First-principles data

Q: What does MACE-MPA-0+D3(BJ) (machine-learned potential) give for Al2S3 [C2/m] (-1% biaxial strain in the (001) plane)?
A: The atomic volume is 21.5 Å^3/atom.

Task: estimate the rVV10 result for AlSCl [P3m1, #156] (uniaxially strained by +0.5% along [11̄00]).
Answer: softest optical mode frequency at q = 0 (negative if unstable) 75.96 cm-1

Q: What does PBEsol give for NbSi₃CGe₃ [Amm2, #38]?
A: The DOS near E_F (about ±0.2 eV) is 0.377 states/eV per atom.

Task: estimate the PBEsol result for K4SeTe [P4/mmm].
Answer: ε(0) 6.2

Task: estimate the HSE06 result for GeNb₂GaSb₂ [P4̄m2, #115].
Answer: calculated band gap 0.00 eV

Q: What does r2SCAN give for RbCd₂BO₃Br₂ [R32, #155]?
A: The mean electronic dielectric constant ε_∞ is 2.535, the polarization-averaged long-wavelength refractive index is 1.592 and the optical birefringence (extraordinary minus ordinary) is 0.037.

Q: What does r2SCAN give for ilmenite-type ZnSnO3 [R-3] (+3% biaxial strain in the (0001) plane, other dimensions held)?
A: The energy difference ΔE with respect to the unstrained lattice is 27.59 meV atom⁻¹ and the average of the two in-plane principal stresses (tension taken as positive) is 12.04 GPa.

Task: estimate the Stillinger-Weber (force field) result for Zn6SeSTe4 [I222] (-1.6% biaxial strain in the (010) plane) (remark: doubtful: it relaxed to a cell whose proportions differ from the given one's by over 8%).
Answer: atomic volume 24.4 Å^3/atom

Q: What does PBEsol give for InAl₃As₂SbP [Pm, #6]?
A: The electron effective mass is 0.11 m₀.

Task: estimate the BEEF-vdW result for La2Ag2Al [Immm] (on the lattice of Ca2Ag2Al).
Answer: DOS near E_F (about ±0.2 eV) 1.033 states/eV per atom

Q: What does HSE06+D3 give for tribromoborane [P6₃/m, #176] (under 1 GPa pressure)?
A: The calculated band gap is 4.86 eV.

Task: estimate the AM05 result for AgMgAsS₄ [I4̄, #82].
Answer: calculated lowest direct band-gap energy E_dir 1.773 eV

Task: estimate the SevenNet-0 (machine-learned potential) result for Cr₃N₂ [R3̄m, #166] (in the Mo₃N₂ lattice).
Answer: softest optical mode frequency at q = 0 (negative if unstable) -71.66 cm-1

Task: estimate the r2SCAN result for Mg₃Cu₃S₄Te₂ [P3m1, #156] (under 2 GPa pressure) (remark: without LO-TO splitting).
Answer: highest Γ-point phonon frequency 417 cm-1

Task: estimate the HSE06 result for L12 TiIr₃ (under 20 GPa pressure).
Answer: atomic volume 13.4 Å^3/atom
Experimentally, TiIr3 (Pm-3m) at ambient pressure has a volume of 14.36 Å³/atom (diffraction).

Task: estimate the r2SCAN result for La₂Zn₂PSbO₂ [P4mm, #99] (uniaxially strained by +1.5% along [100]).
Answer: softest optical mode frequency at q = 0 (negative if unstable) 54.27 cm-1